First-principles data

| compound | space group | case | functional | remark | result | lab value |
|---|---|---|---|---|---|---|
| Fe3Si | Fm-3m | - | WC | - | density of states within about 0.2 eV of the Fermi level 0.715 states/eV per atom; mean Fermi velocity 2.689 10⁵ m/s; spin polarisation near the Fermi level -7.53 %; largest spin moment on one atom 2.603 μB | ordered moment = 2.4 μB (for Fe) |
| cubic perovskite cesium cadmium fluoride | Pm-3m | - | GGA-PBEsol | - | computed smallest direct gap 3.984 eV | - |
| HfZrC2 (hafnium zirconium carbide) | P4/mmm | -4.5% uniaxial strain along [100], other dimensions held | LDA | - | lowest optical phonon at the zone centre (negative if imaginary) 193.2 cm⁻¹ | - |
| otavite (CdCO3) | R-3c | -2.4% biaxial strain in the (10-10) plane | HSE06@PBE | - | computed smallest direct gap 5.342 eV | - |
| intermetallic K3Li3Bi2 | P-6m2 | - | GGA-PBEsol | doubtful: the gap is so narrow that the bands may be inverted | hole mass (harmonic mean over directions) 0.172 m_e | - |
| RuNi3Ge3Si | Pm | -2.4% biaxial strain in the (001) plane | GGA-PBEsol | - | lattice constant a 5.408 Å; lattice constant b 3.067 Å; lattice constant c 6.211 Å; density 8.434 g/cm³; mean distance to the nearest neighbour 2.329 Å; shortest distance from Ni to its first shell of neighbours 2.258 Å | - |
| Co4GeSi3 | R3 | at 16 GPa | r²SCAN | - | computed band gap 0.0 eV | - |
| Pb2SnSe2Te | P3m1 | at 1.5 GPa | HSE06@PBE | - | computed band gap 0.5 eV | - |
| Ga2TeS | P-6m2 | +0.75% biaxial strain in the (0001) plane | PBE+D3(BJ) | - | strain normal to the (0001) plane -0.509 % | - |
| A15 triniobium aluminide | - | +1% uniaxial strain along [110], other dimensions held | PET-OMat-S (machine-learned potential) | - | energy relative to the unstrained cell 1.038 meV/atom; uniaxial stress, positive in tension 1.782 GPa | - |
| ottemannite tin sesquisulfide | - | +3% biaxial strain in the (010) plane | rVV10 | without LO-TO splitting | highest zone-center phonon 289 cm⁻¹ | - |
| HfMo2N3 (hafnium molybdenum nitride) | P-3m1 | - | MACE-MPA-0 (machine-learned potential) | without LO-TO splitting | highest zone-center phonon 483 cm⁻¹ | - |
| Sr2InTaO6 | I4/m | - | MACE-MPA-0 (machine-learned potential) | - | formation energy -2.8 eV per atom | - |
| As2Se3 (arsenic triselenide) | - | isolated sheet | LDA | - | ionization energy 5.3 eV | - |
| BaAg2ZrTe4 (barium silver zirconium telluride) | Cmm2 | - | GGA-PBEsol | - | lowest optical phonon at the zone centre (negative if imaginary) 32.26 cm⁻¹ | - |
| SnMoTe4 | P-3m1 | - | rev-vdW-DF2 | - | density of states within about 0.2 eV of the Fermi level 0.803 states/eV per atom | - |
| intermetallic ZnCu | P4mm | - | PET-OMAD-S (machine-learned potential) | - | formation energy -0.1 eV per atom | ZnCu (β′, Pm-3m): formation enthalpy = -23.45 kJ/mol (298 K) |
| Zn4GeSiO8 | I-4 | - | r²SCAN | - | formation energy -2.0 eV per atom | - |
| Ga2Al2SnO8 (gallium aluminum tin oxide) | C2/m | -1% biaxial strain in the (100) plane | r²SCAN | - | energy relative to the unstrained cell 2.506 meV/atom; mean in-plane stress, positive in tension -3.631 GPa | - |
| Mg4Sb2O | I4/mmm | - | GGA-PBE | doubtful: the gap is so narrow that the bands may be crossed or inverted | computed band gap 0.1 eV | - |
| VAsCl | P3m1 | - | PBE+D3(BJ) | - | magnetic moment 0.1 μB per atom | - |
| intermetallic AgCuAl | Imm2 | at 6 GPa | GGA-PBEsol | - | longest distance from Ag to its first shell of neighbours 3.191 Å; change in volume -4.086 % | - |
| monoclinic triiron tetraselenide | C2/m | spins alternating (010) planes | r²SCAN | doubtful: it includes the strain energy of another functional's geometry | energy relative to the ferromagnetic start -42.15 meV per Fe atom | - |
| V3MoO6 | R3 | +1.6% biaxial strain in the (0001) plane | PET-OMat-S (machine-learned potential) | - | energy relative to the unstrained cell 4.923 meV/atom; mean in-plane stress, positive in tension 4.389 GPa | - |